Simulation summary

HSE06+D3(BJ) run on ordered Sb2Se2Te0.5S0.5 (space group P2/m), -0.5% biaxial strain in the (001) plane finished: volume = 25.6 Å³ per atom
r2SCAN+SOC run on TaMoGe2Si2 (space group C2/m) finished: volume = 14.7 Å³ per atom
r2SCAN+D3(BJ)+SOC run on Na4RaP2 (space group R-3m), -1% uniaxial strain along [1-100] finished: volume = 25.4 Å³ per atom
MS-PBEl run on Ta2RuN (space group P-6m2) finished: volume = 13.4 Å³ per atom
PBEsol run on Ge4Se3S (space group Cm) finished: volume = 26.2 Å³ per atom
rSCAN run on B1 cesium fluoride, +0.8% uniaxial strain along [001] finished: volume = 27.2 Å³ per atom [lab value: unstrained CsF (Fm-3m): volume 27.11 Å³/atom (diffraction)]
PET-OMAD-S (machine-learned potential) run on MgAs2 (space group I4_122) finished: volume = 23.7 Å³ per atom
MEAM (force field) run on L12 VPt3, -2% uniaxial strain along [111] finished: volume = 14.3 Å³ per atom [lab value: unstrained VPt3 (Pm-3m): volume 14.59 Å³/atom (diffraction)]